compound & space group & system & experiment & theory & volume [Å³ per atom] \\
\hline
AgCd2InS4 & I-42m & at 3 GPa & - & SevenNet-l3i5+D3(BJ) (machine-learned potential) & 24 \\
Sc$_2$CoNi$_5$B$_4$ & Cmmm & - & - & MACE-MPA-0 (machine-learned potential) & 10 \\
Y$_3$ZrO & Pm$\bar{3}$m & - & - & SevenNet-l3i5 (machine-learned potential) & 22 \\
SrZrP$_2$O$_8$ & C2/m & - & - & r2SCAN+D3(BJ) & 14 \\
Ga4PBiSb2 & Pmm2 & - & - & HSE06 & 27 \\
Ga3AlSb4 & P-4m2 & - & - & PET-OMat-S (machine-learned potential) & 30 \\
WZrTi$_2$N$_4$ & Pmm2 & - & - & r2SCAN & 10 \\
BaCa$_5$Sr$_3$Mg$_3$ & Cmm2 & - & - & r2SCAN & 42 \\
ScCu$_2$Zn & Fm$\bar{3}$m & - & - & r2SCAN+D3(BJ)-ATM+SOC & 14 \\
ordered Sn$_{0.7}$Si$_{0.3}$ & R3m & - & - & HISS & 30 \\
Ba$_2$VO$_4$ & I4/mmm & - & - & MACE-MPA-0 (machine-learned potential) & 16 \\
Ga2Al2PAs3 & Fmm2 & -1.5% biaxial strain in the (001) plane & - & GFN1-xTB (tight binding) & 22 \\
BaZn$_2$As$_2$ & P4/mmm & - & BaZn2As2 (Pnma): volume 23.19 Å³/atom (diffraction) & rev-vdW-DF2 & 23 \\
chalcopyrite cadmium germanium diphosphide & I$\bar{4}$2d & - & volume 22.15 Å³/atom (diffraction) & PBE0 & 22 \\
MgScHf$_2$N & P4/mmm & - & - & r2SCAN & 18 \\
SrNiAu$_2$ & R3m & - & - & PET-OMat-S (machine-learned potential) & 23 \\
Sn$_2$Hg$_2$ZnS$_5$ & R3m & - & - & r2SCAN & 28 \\
CaAg$_2$SiTe$_4$ & I$\bar{4}$2m & - & - & PBEsol & 32 \\
TiTaMnRu & Cmm2 & - & - & SOGGA & 14 \\
Hf$_3$Te & Pm$\bar{3}$m & - & - & PBEsol & 21 \\
FrRbNa$_2$OBr$_2$ & I4mm & - & - & LDA & 27 \\
SrSbNO$_2$ & Ima2 & - & - & rev-vdW-DF2 & 13 \\
ordered Mg$_{0.2}$Zn$_{0.8}$S$_{0.8}$Te$_{0.2}$ & R3m & - & - & PBEsol & 22 \\
PbZnSnTe3 & Imm2 & - & - & HSEsol & 29 \\
LaCuHfS4 & Imma & - & - & PBEsol & 22 \\
NbAlW10 & P-1 & - & - & PBEsol & 16 \\
Co$_3$Ge & Pm$\bar{3}$m & - & - & TPSS & 11 \\
CuAg$_3$ & Pm$\bar{3}$m & - & - & EAM (force field) & 16 \\
4H hexagonal elemental silver & - & -1.2% uniaxial deformation along [11$\bar{2}$0] & unstrained Ag (P63/mmc): volume 18.04 Å³/atom (diffraction) & r2SCAN & 17 \\
Co2Zn2Ge & P-3m1 & - & - & HSE06 & 13 \\
Ga$_3$B$_4$P$_7$ & I$\bar{4}$m2 & under 3 GPa & - & r2SCAN & 15 \\
In2B2PSb3 & P3m1 & - & - & r2SCAN & 24 \\